| compound | symmetry | system | theory | theoretical band gap [eV] | experiment |
|---|---|---|---|---|---|
| hexagonal Ba$_3$CrN$_3$ | P6$_3$/m | - | PBEsol+DMFT | 0.00 | - |
| trigonal BaZn$_2$Bi$_2$(10-11) surface | P-3m1 | t$_{film}$ = 3.6 Å | r2SCAN | 0.38 | - |
| orthorhombic ordered Mg$_{0.6}$Zn$_{0.4}$(100) surface | Immm | t$_{film}$ = 8.8 Å | MS0 | 0.00 | - |
| C40 tantalum disilicide(11-20) surface | - | t$_{film}$ = 10.3 Å | r2SCAN | 0.00 | bulk TaSi2 (P6422): band gap 0 eV (a metal, no gap) |